Computed values

Compound, Symmetry, Theory, Result, experiment
double perovskite Cs2TlAgBr6, -, HSEsol, formation energy -1.15 eV per atom, -
magnesite (MgCO3), R-3c, B3LYP, aggregate shear modulus 66.8 GPa; polycrystalline elastic modulus E 167 GPa; aggregate Poisson's ratio 0.246; elastic modulus C11 252 GPa; elastic modulus C12 73.6 GPa; elastic modulus C13 53.7 GPa, "shear modulus = 67.93 GPa (calcite type, 298 K, Hill average of single-crystal stiffnesses, ultrasonic pulse), Young's modulus = 169.7 GPa (magnesite), Poisson's ratio = 0.25, C11 = 260.3 GPa (Brillouin spectroscopy), C12 = 75.6 GPa (ultrasonic), C13 = 58.8 GPa (magnesite)"
CsGeI3, R3m, rev-vdW-DF2, formation energy -0.86 eV per atom, -
molybdenum antimonide (Mo3Sb7), No. 229, PBE, V/N 22.6 Å³/atom, -